DFT results

crystal; symmetry; system; expt.; functional; remark; result
trigonal WVN; P3m1; -; -; r2SCAN+SOC; -; mean atomic volume 11.3 Å³/atom
rhombohedral Rb2ScGaBr6; R-3; -; -; DFT (PBEsol); doubtful; m_e* 0.96 mₑ
orthorhombic CdHg4SSe4; Imm2; -; -; PET-OMAD-S (machine-learned potential); -; mean atomic volume 28.0 Å³/atom
monoclinic Mo2Al3; C2/m; -; -; SevenNet-l3i5 (machine-learned potential); doubtful: it relaxed to a cell whose proportions differ from the given one's by over 8%; lowest optical phonon frequency at Γ (imaginary shown as negative) 119.5 cm⁻¹
tetragonal CaPdSi; P4/nmm; -; -; DFT (r2SCAN); -; bulk resistivity at room temperature 32.1 micro-ohm cm
SrRuCdH6; Cm; -; -; hybrid DFT (HSE06); -; calculated bandgap 3.51 eV
rhombohedral CdAl4P4Te; R3m; uniaxial [11-20] strain of -2%; -; HISS; -; "calculated minimum direct energy gap 1.965 eV; strain energy E_s 3.444 meV per atom; applied uniaxial stress (σ > 0 for tension) -2.475 GPa"
CoNiGeSi3; R3m; -; -; DFT (r2SCAN); -; "lattice parameter a 3.813 Å; unit cell dimension c 18.81 Å; ρ_calc 5.775 g/cm3; avg. NN distance r_NN 2.303 Å; shortest bond length from Ni to its first coordination sphere 2.341 Å; largest Ni–ligand distance in the first coordination shell 2.476 Å"
trigonal Si2GeSn; P3m1; (10-10) plane strained biaxially by -1%; -; DFT (PBEsol); -; calculated bandgap 0.00 eV
tetragonal Ag2SbAlTe4; I-4; -; -; DD-PBE0; -; calculated bandgap 1.12 eV
YZrAs; P4/nmm; -; -; r2SCAN-L; -; mean atomic volume 22.3 Å³/atom
Si2C3; C2/m; -; -; DFT (PBEsol); -; bulk modulus B 211 GPa
rhombohedral Ge5Sn3; R3m; -; -; MACE-MPA-0 (machine-learned potential); without LO-TO splitting; highest phonon wavenumber at q = 0 (without LO–TO splitting) 218 cm⁻¹
trigonal Pt2ZnGa2; P-3m1; -; -; DFT (PBEsol); -; calculated bandgap 0.00 eV
BaSrZr2O6; Imm2; on the lattice of BaSrPb2O6; -; DFT (PBEsol); without LO-TO splitting; highest phonon wavenumber at q = 0 (without LO–TO splitting) 714 cm⁻¹
Ba2MnO2Cl2; I4/mmm; -; -; rVV10; not the ground state; mean atomic volume 20.8 Å³/atom
rhombohedral Li4SrSb2; R-3m; sheared by +3% between the [1-100] and [0001] axes; -; PET-OMat-S (machine-learned potential); without LO-TO splitting; highest phonon wavenumber at q = 0 (without LO–TO splitting) 381 cm⁻¹
rhombohedral Ga2AlB2As5; R3m; -; -; DFT (PBEsol); -; lowest optical phonon frequency at Γ (imaginary shown as negative) 47.44 cm⁻¹
trigonal GaAl2N3; P-3m1; uniaxial [11-20] strain of +2%; GaAl2N3 (alloy, P63mc): band gap = 4.87 eV (film, optical transmittance and reflectance); B1WC; -; calculated minimum direct energy gap 5.331 eV
trigonal Zr4Si2CN; P-3m1; in the Ti4Si2CN lattice; -; DFT (PBEsol); -; mean density of states in a window of roughly ±0.2 eV centred on E_F 0.305 states/eV per atom
CaCdZn2Te4; R3m; -; -; DFT (PBEsol); -; m_e* 0.09 mₑ
SnCd3SSe3; R3m; -; -; rev-vdW-DF2; -; mean density of states in a window of roughly ±0.2 eV centred on E_F 0.123 states/eV per atom
monoclinic TaMo5; P2/m; -; -; DFT (r2SCAN); -; "mean density of states in a window of roughly ±0.4 eV centred on E_F 0.491 states/eV per atom; Γ-point frequency of the computational cell's topmost phonon branch 274.3 cm⁻¹"
ZrSe3; P21/m; -2% uniaxial strain along [010]; -; HSE06+D3(BJ); -; lowest optical phonon frequency at Γ (imaginary shown as negative) 51.79 cm⁻¹